Simulation summary

[GGA-PBEsol] Co3Si2U (C2/m, monoclinic) (remark: the magnetic order is undecided): largest atomic magnetic moment = 0.73 μ_B, net magnetization = 0.00 T, absolute DOS spin polarization at E_F = 0.00 %, FM stabilisation energy against the most favourable competing order = -2 meV per magnetic atom
[r2SCAN+rVV10] CoSb3Zr5 (P63/mcm, hexagonal): largest atomic magnetic moment = 1.36 μ_B, net magnetization = 0.00 T, absolute DOS spin polarization at E_F = 0.00 %, FM stabilisation energy against the most favourable competing order = -8 meV per magnetic atom
[r²SCAN] AsCrTi (P-62m, hexagonal): largest atomic magnetic moment = 2.54 μ_B, net magnetization = 0.54 T, absolute DOS spin polarization at E_F = 50 %, FM stabilisation energy against the most favourable competing order = 90 meV per magnetic atom
[r²SCAN] CCo6NZn2 (P4/mmm, tetragonal) (remark: the magnetic order is undecided): largest atomic magnetic moment = 1.17 μ_B, net magnetization = 0.73 T, absolute DOS spin polarization at E_F = 52 %, FM stabilisation energy against the most favourable competing order = 0.0 meV per magnetic atom
[r2SCAN+U+rVV10] double perovskite strontium copper tellurate: largest atomic magnetic moment = 0.73 μ_B, net magnetization = 0.00 T, FM stabilisation energy against the most favourable competing order = -4 meV per magnetic atom; vs experiment: ordered moment = 0.69 μB (tetragonal double perovskite, powder, for Cu, 1.5 K, neutron diffraction)
[HSE] orthorhombic CrVO4 (Cmcm): largest atomic magnetic moment = 2.42 μ_B, net magnetization = 0.00 T, FM stabilisation energy against the most favourable competing order = -9 meV per magnetic atom; vs experiment: ordered moment = 2.1 μB (powder, for Cr, 4.2 K, low-resolution neutron diffraction)
[r2SCAN+U] Gd2Mo3O12 (P-421m) (remark: the magnetic order is undecided): largest atomic magnetic moment = 6.86 μ_B, net magnetization = 0.00 T, FM stabilisation energy against the most favourable competing order = 0.0 meV per magnetic atom
[SCAN] Ba2MnTe3 (Pnma, orthorhombic): largest atomic magnetic moment = 4.31 μ_B, net magnetization = 0.00 T, FM stabilisation energy against the most favourable competing order = -31 meV per magnetic atom
[r2SCAN+rVV10] AgPb27Ti2O33 (P1) (remark: the magnetic order is undecided): largest atomic magnetic moment = 0.78 μ_B, net magnetization = 0.01 T, FM stabilisation energy against the most favourable competing order = 0.0 meV per magnetic atom
[r²SCAN] Si3Ti3V2 (P63/mcm, hexagonal): largest atomic magnetic moment = 0.73 μ_B, net magnetization = 0.00 T, absolute DOS spin polarization at E_F = 0.00 %, FM stabilisation energy against the most favourable competing order = -16 meV per magnetic atom
[r²SCAN] GeNdTi (P4/nmm, tetragonal) (remark: 4f moments left out; the magnetic order is undecided): largest atomic magnetic moment = 0.79 μ_B, net magnetization = 0.28 T, absolute DOS spin polarization at E_F = 21 %, FM stabilisation energy against the most favourable competing order = 0.0 meV per magnetic atom; vs experiment: ordered moment = 2.48 μB (for Nd, at 2 K, by neutron diffraction, on a powder)
[r²SCAN] CrHf7O32Zn16 (C2/m, monoclinic) (remark: the magnetic order is undecided): largest atomic magnetic moment = 1.76 μ_B, net magnetization = 0.03 T, FM stabilisation energy against the most favourable competing order = 0.0 meV per magnetic atom